Computed values

With vdW-DF-cx, we obtain for EuZnGeS4 (#70) a spin magnetic moment of Eu of 6.68 Bohr magnetons.

Calculations on MgCr2O4 (Fd-3m) with PBE yield a computed VBM–CBM gap of 1.8 eV. Experiment gives MgCr2O4 (Fd-3m) a band gap of 3.47 eV (nanostructure, UV-vis absorbance).

With PBE+D3, we obtain for TbPO4 (I41/amd) a ΔE_f of -3.1 eV atom⁻¹. In experiments on it, the formation enthalpy is -1969 kJ/mol (powder, 298.15 K, oxide-melt solution calorimetry).

With vdW-DF-cx, we obtain for BeSO4 (I-4) a ΔE_f of -1.9 eV atom⁻¹. Experimentally, BeSO4 (I-4) has a formation enthalpy of -288.05 kcal/mol (α, 298 K).

Calculations on Ba2B6O9(OH)4 (#4) with MS2 yield a computed VBM–CBM gap of 5.8 eV.

Calculations on rock-salt AgCl (Fm-3m) (on the r2SCAN structure) with r²SCAN with independent particles and r²SCAN's gap, at long wavelengths yield a refractive index of 2.17 and an optical anisotropy Δn of 0.000. As measured, it has a refractive index of 2.07 (chlorargyrite, at 589 nm, cubic).

Calculations on HgCr2S4 (#227) with revTPSS yield a spin magnetic moment of Cr of 2.70 Bohr magnetons. In the lab, it shows an ordered moment of 2.7 μB (for Cr, 1.5 K, neutron powder diffraction).

Calculations on zircon-type LuPO4 with BLYP yield a polycrystalline shear modulus G of 66.1 GPa, an E (polycrystalline average) of 170 GPa, an aggregate Poisson's ratio of 0.288, an elastic constant C11 of 241 GPa, an elastic constant C12 of 25.7 GPa and an elastic constant C13 of 93.4 GPa. When it is measured, the shear modulus is 73.3 GPa (Hill average of elastic constants measured by Brillouin scattering), the Young's modulus is 192.1 GPa (Hill average of elastic constants measured by Brillouin scattering), the Poisson's ratio is 0.31 (Hill average of elastic constants measured by Brillouin scattering), the C11 is 320 GPa (Brillouin scattering), the C12 is 36 GPa (Brillouin scattering) and the C13 is 115 GPa (Brillouin scattering).

Calculations on Ba5Ta4O15 (P-3m1) with r²SCANh yield an optical dielectric constant of 4.21.

Calculations on monoclinic Ga2S3 with r²SCAN, harmonic yield a maximum phonon frequency at Γ with the non-analytical term correction of 432 1/cm. Experiment gives Ga2S3 (γ, F-43m) a zone-centre LO phonon of 10.8 THz (298 K, infrared reflectivity).

With AM05, we obtain for ulexite (NaCaB5O6(OH)6·5H2O) a volume per atom of 8 Å³/atom. As measured, it has a volume of 8.61 Å³/atom (diffraction).

Calculations on Cs2Hg3I8 (#8) with vdW-DF-cx yield a volume per atom of 44 Å³/atom. When it is measured, the volume is 45.23 Å³/atom (294 K, diffraction).

With r²SCAN+U, Reuss's bound, as under hydrostatic pressure, we obtain for delafossite CoPdO2 (#166) a bulk modulus B of 221 GPa. In the lab, it shows a bulk modulus of 224 GPa (delafossite, 3rd-order Birch-Murnaghan fit, high-pressure XRD).

With vdW-DF3-opt2, we obtain for NaSb (#14) a ΔE_f of -0.3 eV atom⁻¹. Experimentally, NaSb (P21/c) has a formation enthalpy of -15.8 kcal/mol (monoclinic, 298 K).

Calculations on barite (BaSO4) with HSE06 (remark: of the electrons alone, at long wavelengths) yield a refractive index of 1.62 and an optical anisotropy Δn of 0.0131. As measured, it has a refractive index of 1.637 (single value) and a size of the birefringence of 0.012 (baryte, single crystal, at 589 nm).

Calculations on Na3Li(SO4)2·6H2O (#161) with r²SCAN+D3 yield a ΔE_f of -1.5 eV atom⁻¹.